Computed values

CrTi2O6 (P4_2/mnm, tetragonal); HSE06 hybrid DFT; V/N 10.0 Å^3/atom
KSnSb (P6_3mc, hexagonal); r2SCAN meta-GGA; V/N 36.8 Å^3/atom [observed: volume 35.89 Å³/atom (diffraction)]
TiAs (P63/mmc); GGA-PBEsol; V/N 16.8 Å^3/atom
AlO(NO3) (F-43m, cubic); r2SCAN meta-GGA; V/N 13.8 Å^3/atom
Fe9F31 (P1, triclinic); r2SCAN+U; V/N 13.2 Å^3/atom
LaY2P3 (C2/m, monoclinic); r2SCAN+rVV10; V/N 24.4 Å^3/atom
ZrSbAs (P4/nmm, tetragonal); r2SCAN+rVV10; V/N 21.4 Å^3/atom
TiTaCr (P4/nmm); r2SCAN meta-GGA; V/N 15.9 Å^3/atom
Zn3BN3 (R-3, rhombohedral); r2SCAN meta-GGA; V/N 11.9 Å^3/atom
Ti2CuSn (Ama2, orthorhombic); r2SCAN meta-GGA; V/N 17.0 Å^3/atom
Zn2InAsN4 (I-42m, tetragonal); r2SCAN meta-GGA; V/N 12.3 Å^3/atom
Cr2Pd2Pt (I4/mmm); r2SCAN meta-GGA; V/N 14.5 Å^3/atom
MoAu5P4 (P-1, triclinic); r2SCAN+rVV10; V/N 17.1 Å^3/atom
KCN (Cc, monoclinic); r2SCAN meta-GGA; V/N 22.5 Å^3/atom
Sr5V6O18 (Pc, monoclinic); r2SCAN meta-GGA; V/N 14.3 Å^3/atom
ZrV2O6 (Pnma); r2SCAN+U; V/N 10.3 Å^3/atom
Sr2YBiSe5 (Cmc2_1, orthorhombic); r2SCAN meta-GGA; V/N 29.6 Å^3/atom
Bi2PdHfSe6 (P21/m); r2SCAN+rVV10; V/N 25.4 Å^3/atom
CuZn2O3 (P2/m); r2SCAN meta-GGA; V/N 11.3 Å^3/atom
Mg2ZrCr (P2_1/m, monoclinic); r2SCAN meta-GGA; V/N 21.0 Å^3/atom
Ni2GaAlS5 (P-3m1, trigonal); r2SCAN+rVV10; V/N 18.1 Å^3/atom
CoFeSc2GaO7 (Pmma, orthorhombic); r2SCAN+U; V/N 11.3 Å^3/atom
RuIrTaSe6 (Pmn2_1, orthorhombic); r2SCAN+rVV10; V/N 21.4 Å^3/atom
Sr2YPbN (P4/mmm, tetragonal); r2SCAN+rVV10; V/N 25.9 Å^3/atom
Ga2AlB3 (P-3, trigonal); r2SCAN meta-GGA; V/N 12.2 Å^3/atom
Co4Zn (R-3m); r2SCAN meta-GGA; V/N 11.2 Å^3/atom
AgBiRuO4 (P4/nmm, tetragonal); r2SCAN+rVV10; V/N 12.6 Å^3/atom
Ti2O3 (Immm, orthorhombic); r2SCAN+U; V/N 11.3 Å^3/atom [observed: Ti2O3 (R-3c): volume 10.44 Å³/atom (diffraction)]
W3Se2S14 (P1); r2SCAN+D4; V/N 23.3 Å^3/atom
NdYSc2O6 (P4_2mc, tetragonal); r2SCAN meta-GGA; V/N 12.7 Å^3/atom
ThB4C2 (I4/mmm, tetragonal), non-spin-polarized; r2SCAN meta-GGA; V/N 8.7 Å^3/atom
Sn2GeO6 (P2_12_12, orthorhombic); r2SCAN+rVV10; V/N 11.0 Å^3/atom